First-principles data

Formula & Space group & System & Functional & Remark & Atomic volume [A^3/atom] & experiment \\
\hline
Ti-Au compound TiAu$_2$ & I4/mmm, no. 139 & - & MACE-MPA-0 (machine-learned potential) & - & 17 & volume 16.74 Å³/atom (diffraction) \\
YTiGe & P4/nmm & - & GGA-PBEsol & - & 20 & volume 20.85 Å³/atom (diffraction) \\
sodium lead iodide (Na$_2$PbI$_4$) & Cmmm, no. 65 & +2.4% equibiaxial strain in (001) & DFT-LDA & - & 36 & - \\
IrSCl & P3m1, no. 156 & - & r2SCAN+D3(BJ) & - & 19 & - \\
calcium scandium gallium oxide (Ca$_4$ScGa$_5$O$_{13}$) & I-4, no. 82 & - & GGA-PBEsol & doubtful: the cells may differ in a second way, such as a distortion that only some of them made, so their differences needn't come from the stated change & 15 & - \\
GaSiO3 & P-31m & - & rMS-RPBEl & - & 12 & - \\
Au5Ag & Cmmm & -1% uniaxial strain along [010] & r2SCAN meta-GGA & - & 17 & - \\
cesium lanthanum selenide (CsLaSe$_2$) & P-3m1, no. 164 & - & PET-OMat-S (machine-learned potential) & - & 37 & - \\